Computed values

OFR2 run on InGeP [P3m1, #156] finished: density of states within about 0.2 eV of the Fermi level = 0.301 states/eV per atom, mean Fermi velocity = 9.779 10⁵ m/s, energy relative to the P63mc structure = -38.88 meV/atom
SevenNet-0+D3(BJ) (machine-learned potential) run on LaSc3O6 [Imm2, #44], biaxially strained by -1% in the (010) plane finished: volume = 12 Å³ per atom
HSE06 run on CsRbNiBr5 [Imm2, #44] finished: volume = 38 Å³ per atom
SevenNet-0 (machine-learned potential) run on BaCo6As2 [P4/mmm, #123], biaxially strained by +0.8% in the (001) plane finished: energy relative to the unstrained cell = 0.668 meV/atom, mean in-plane stress, positive in tension = 0.867 GPa
r2SCAN run on Y5S6 [C2/m] finished: formation energy = -2.4 eV per atom
r2SCAN run on Mg2Y2Rh4SnSi3 [C2/m, #12] finished: formation energy = -0.9 eV per atom
r2SCAN run on YLuN2 [P-3m1, #164], pressure: 16 GPa finished: median energy of the optical transitions = 3.152 eV
PBEsol run on Cu9In2Ge [I4/mmm, #139], I4/mmm ordered phase, 56% dissimilar pairs finished: volume = 13 Å³ per atom
GLLB-SC run on SbInF6 [R-3, #148], biaxially strained by -2.25% in the (0001) plane finished: calculated smallest direct gap = 5.395 eV
HSE06 run on TaRh [Pmma, #51] (remark: doubtful: it includes the strain energy of another functional's geometry) finished: formation energy = -0.6 eV per atom
TM run on Ti2NiSi2 [P4/mbm, #127], with the lattice vectors of Ti2IrSi2 finished: density of states within about 0.2 eV of the Fermi level = 0.550 states/eV per atom
PBEsol+SOC run on FePt3Zn2 [P4/mmm, #123] finished: magnetic moment = 0.6 μB per atom
GW (G0W0@r²SCAN) run on Bi2SSe2 [C2/m] finished: calculated band gap = 0.9 eV
r2SCAN run on A15 Mo3Ge, pressure: 3 GPa finished: lattice constant a = 4.922 Å, density = 10.04 g/cm³, mean distance to the nearest neighbour = 2.533 Å, shortest distance from Ge to its first shell of neighbours = 2.751 Å, longest distance from Ge to its first shell of neighbours = 2.751 Å, change in volume = -1.149 %; vs observed: Mo3Ge (Pm-3n) at ambient pressure: a = 4.933 Å (polycrystal); Mo3Ge (cubic, Pm-3n) at ambient pressure: density 9.7 g/cm³
r2SCAN run on RhIn3 [P4_2/mnm, #136] finished: lattice constant a = 7.038 Å, lattice constant c = 7.188 Å, density = 8.345 g/cm³, mean distance to the nearest neighbour = 2.662 Å, shortest distance from In to its first shell of neighbours = 2.659 Å, longest distance from In to its first shell of neighbours = 2.778 Å; vs observed: a = 6.983, c = 7.111 Å (single crystal, single-crystal XRD)
HSE06 run on Sr3PbH2 [Cmcm], on the lattice of Ca3PbH2 finished: elastic Debye temperature = 246.8 K